Compound	Symmetry	System	Theory	Remark	Result	experiment
tetragonal FeCoGa4	I4/mmm, No. 139	-	DFT (r2SCAN)	-	average formation energy E_f for a vacancy set 1.33 eV	-
Aurivillius-phase strontium bismuth niobate	Cmc21, No. 36	-	DFT (r2SCAN)	-	ΔE_f -2.50 eV/atom	-
Sn4TeS3	Pm	-	hybrid DFT (HSE06)	-	calculated min. direct gap 1.11 eV	-
orthorhombic BaAu2SiSe4	I222, No. 23	-	r²SCAN+rVV10	-	average volume per atom 27.0 Å3/atom	-
Bi3Nb12WO36	P1	(10-1) surface	DFT (r2SCAN)	may be polar	surface formation energy 0.80 J/m^2	-
monoclinic Ba2Zn2ClF7	P21/m, No. 11	-	hybrid DFT (HSE06)	-	average volume per atom 16.1 Å3/atom	volume 15.92 Å³/atom (diffraction)
hexagonal LiPd2Bi2	P-6m2, No. 187	-	DFT (r2SCAN)	-	magnetic moment 0.00 μB per atom	-
orthorhombic K2BeSe2	Ibam, No. 72	-	DFT (r2SCAN)	-	D_calc 3.05 g/cm³; ΔE vs. competing phases -48 meV atom⁻¹; atomization energy per atom 3.36 eV/atom	-
monoclinic In7V8WO28	C2, No. 5	-	r²SCAN+U	-	D_calc 5.22 g/cm³; ΔE vs. competing phases 72 meV atom⁻¹	-
cubic Ni8Pd3As4	Fm-3m, No. 225	-	DFT (PBEsol)	-	modulus of elasticity in shear 68 GPa; Young's modulus (Y) 183 GPa	-
half-Heusler MnCoSb	-	(111) face	DFT (r2SCAN)	-	surface formation energy 1.37 J/m^2	-
orthorhombic Nb5Ge	Cmmm, No. 65	interstitial oxygen atom	DFT (r2SCAN)	-	O binding energy (one added atom) 3.65 eV; relaxation volume of one O interstitial 8.5 Å^3; change in total cell magnetisation on addition of one oxygen atom 0.00 μ_B	-
trigonal Ti6CO2	P-31m, No. 162	(10-10) face	DFT (r2SCAN)	-	surface formation energy 2.03 J/m^2	-
orthorhombic Ba5Ga6O14	Cmc21, No. 36	-	the study of doping limits (r²SCAN, against HSE06's band edges)	-	n-type doping limit (E_CBM − E_F) 0.58 eV	-
ScAl7C32N16H32Br24	C2	-	hybrid DFT (HSE06)	-	calculated E_gap 3.57 eV	-
rhombohedral BiInSe3	R3m, No. 160	-	HSE06+D3	-	calculated E_gap 1.08 eV	BiInSe3 (alloy, R-3m): band gap 0.85 eV (film, optical)